compound & symmetry & case & theory & remark & highest phonon wavenumber at q = 0 (without LO–TO splitting) [1/cm] & observed \\
\hline
ordered InP$_{0.75}$As$_{0.25}$ & R$\bar{3}$m, no. 166 & - & MACE-MPA-0 (machine-learned potential) & without LO-TO splitting & 231 & - \\
Mg2AsCl & P3m1 & - & DFT-PBE & without LO-TO splitting & 327 & - \\
CsNSe & Amm2 & - & DFT-PBEsol & without LO-TO splitting & 858 & - \\
antifluorite Mg2Sn & Fm-3m & at 0.5 GPa & DFT-PBEsol & without LO-TO splitting & 220 & Mg2Sn (antifluorite, Fm-3m) at ambient pressure: highest zone-centre phonon 221 cm⁻¹ (ceramic, 300 K, Raman spectroscopy) \\
KScZr2O6 & P4/mmm & - & MACE-MPA-0 (machine-learned potential) & without LO-TO splitting & 827 & - \\
Al$_5$NP$_4$ & Imm2, no. 44 & - & GFN1-xTB (tight binding) & without LO-TO splitting & 471 & - \\
ordered AlSb$_{0.75}$P$_{0.25}$ & P$\bar{4}$3m, no. 215 & -3% biaxial strain in the (001) plane, other dimensions held & DFT-PBEsol & without LO-TO splitting & 401 & - \\
Ge3C & P-3m1 & - & PET-MAD-S 1.6 (machine-learned potential) & without LO-TO splitting & 665 & - \\
MoGeSi & I4mm, no. 107 & - & PET-OMat-S (machine-learned potential) & without LO-TO splitting & 336 & - \\
Sb2S3 & R-3m & +1.5% biaxial strain in the (0001) plane, other dimensions held & PBE+D3(BJ) & without LO-TO splitting & 277 & - \\
Al$_2$Ga$_2$N$_3$P & P3m1, no. 156 & - & PET-OMat-S (machine-learned potential) & without LO-TO splitting & 705 & - \\
IrCoAl2 & Fm-3m & - & DFT (LDA) & without LO-TO splitting & 366 & - \\